{"compound": "CoSbS", "space_group": "P2₁3", "system": "-0.5% uniaxial strain along [001]", "method": "PBE", "volume [Å³/atom]": 17, "lab value": "unstrained CoSbS (Pmn21): volume = 17.15 Å³/atom (diffraction)"}
{"compound": "Ba2HfZrO6", "space_group": "P4/mmm", "system": "-1% uniaxial strain along [110]", "method": "SevenNet-0 (machine-learned potential)", "volume [Å³/atom]": 15}
{"compound": "SrMgTi₂O₆", "space_group": "I4mm", "method": "MACE-MPA-0 (machine-learned potential)", "volume [Å³/atom]": 14}
{"compound": "MoAs₂", "space_group": "C2/m", "method": "LDA", "volume [Å³/atom]": 16, "lab value": "MoAs2 (C2): volume = 16.77 Å³/atom (diffraction)"}
{"compound": "Ba₂BiNbO₆", "space_group": "Fm3̄m", "method": "MACE-MPA-0 (machine-learned potential)", "volume [Å³/atom]": 17}
{"compound": "Nb2Cr2CN", "space_group": "P4mm", "system": "-4.5% uniaxial strain along [100]", "method": "r2SCAN", "volume [Å³/atom]": 11}
{"compound": "2H delafossite YCuO₂", "system": "at 9 GPa", "method": "PET-OMAD-S (machine-learned potential)", "volume [Å³/atom]": 14}
{"compound": "Cd2SSe", "space_group": "P3m1", "method": "PET-OMAD-S (machine-learned potential)", "volume [Å³/atom]": 26}
{"compound": "In2AlAsSb2", "space_group": "Imm2", "system": "at 1.5 GPa", "method": "r2SCAN", "volume [Å³/atom]": 30}
{"compound": "La₂Sn₂O₇", "space_group": "Fd3̄m", "system": "-1.5% biaxial strain in the (001) plane", "method": "PET-MAD-S 1.6+D3(BJ) (machine-learned potential)", "volume [Å³/atom]": 14}
{"compound": "SrLaFe₂O₆", "space_group": "P4/mmm", "system": "-1% uniaxial strain along [001]", "method": "PBEsol", "volume [Å³/atom]": 11}
{"compound": "Pt₄GeSi₃", "space_group": "Pm", "method": "PBE", "volume [Å³/atom]": 16}
{"compound": "Nd₂CuO₄", "space_group": "Fmmm", "method": "MACE-MPA-0 (machine-learned potential)", "volume [Å³/atom]": 13, "lab value": "Nd2CuO4 (I4/mmm): volume = 13.53 Å³/atom (diffraction)"}
{"compound": "Si₅C₄Ge", "space_group": "Imm2", "system": "-0.75% biaxial strain in the (001) plane", "method": "PBEsol", "volume [Å³/atom]": 12}
{"compound": "RuWCN", "space_group": "Pmm2", "method": "MS2", "volume [Å³/atom]": 10}
{"compound": "GeTiO₄", "space_group": "I4₁md", "method": "rigid-ion Morse (force field)", "volume [Å³/atom]": 10}